1. PtS2 in C2/m: HSE06 with spin-orbit coupling calculated band gap 0.41 eV [measured: PtS2 (P-3m1): band gap = 0.95 eV (layer-type structure)]
2. MgCs2H4 in I4/mmm: r2SCAN+rVV10 calculated band gap 3.52 eV
3. ordered Na0.5Li0.5BaF3 in I4/m: HSE06 hybrid DFT calculated band gap 8.49 eV
4. Fe2CaO4 in C2221: r2SCAN+U calculated band gap 3.29 eV [measured: Fe2CaO4 (Pnma): band gap = 1.92 eV (powder, diffuse reflectance)]
5. Al3La2I15 in R32: HSE06 hybrid DFT calculated band gap 3.71 eV
6. AlNi3Lu2Si4 in Ibam: DFT (PBE) calculated band gap 0.00 eV
7. GdSiI in P-3m1: r2SCAN+rVV10 calculated band gap 0.00 eV
8. Co2LiSe2 in P4mm: r2SCAN meta-GGA calculated band gap 0.00 eV